DFT results

| Compound | Space group | System | observed | Theory | Formation enthalpy [eV/atom] |
|---|---|---|---|---|---|
| Y2CuSnSb4 | I-42m | - | - | DFT-r2SCAN | -0.46 |
| Th(CO3)(TeO3) | P21/c | - | - | DFT-r2SCAN | -2.24 |
| cubic sodium antimonide | Fm-3m | - | Na3Sb (P63/mmc): formation enthalpy = -212.5 kJ/mol (solution calorimetry in 1 M HCl) | DFT-r2SCAN | -0.55 |
| Ta4FeP | P4/mcc | no spin | - | DFT-r2SCAN | -0.37 |
| LuTaC2 | R-3m | - | - | DFT-PBE | -0.60 |
| K5BiO5 | Cm | - | - | DFT-r2SCAN | -1.41 |
| ThRuAl2 | Cmcm | - | - | DFT-PBE | -0.59 |
| YMn2B2 | I4/mmm | - | - | DFT-r2SCAN | -0.38 |
| K2V5O13 | C2 | - | - | r²SCAN+U | -2.34 |
| YPtAl | Pnma | - | - | DFT-PBE | -1.16 |
| La2NiGaO6 | C2/m | - | - | r²SCAN+U | -2.74 |
| (SeS7)2(I2) | P-1 | - | - | r²SCAN+D4 | 0.03 |